Formula & Symmetry & Case & expt. & Theory & Volume [Å³ per atom] \\
\hline
Hf1 Mn1 Mo2 & F-43m & - & - & r2SCAN meta-GGA & 15.5 \\
V12W2SiGe & Fm-3 & - & - & vdW-DF2 & 14.5 \\
Heusler MnCo2Si & - & - & volume 11.09 Å³/atom (diffraction) & TPSS & 10.8 \\
Co1 Cu5 Pt1 & Cm & -1% biaxial strain in the (001) plane & - & DFT (PBEsol) & 11.7 \\
Ag1 Ni2 Pb1 & P4/mmm & - & - & r2SCAN meta-GGA & 15.3 \\
Al9 In3 N2 & P-3m1 & - & - & SevenNet-l3i5 (machine-learned potential) & 17.6 \\
POI3 & Pmn21 & +1% uniaxial strain along [001] & - & rev-vdW-DF2 & 36.9 \\
Mo3 Nb2 Ta1 & I4/mmm & I4/mmm order with 67% unlike pairs & - & PET-OMat-S (machine-learned potential) & 16.9 \\
Ga1 Y1 Zn2 & Cmcm & - & - & r2SCAN meta-GGA & 18.2 \\
Sc3S4 & Cmmm & - & - & r2SCAN-L & 19.8 \\
Mo1 S3 Se1 Ti1 & R3m & - & - & HSE06+D3(BJ) & 17.7 \\
Fe4 Ga1 Ir2 Si1 & P-4m2 & - & - & r2SCAN meta-GGA & 12.6 \\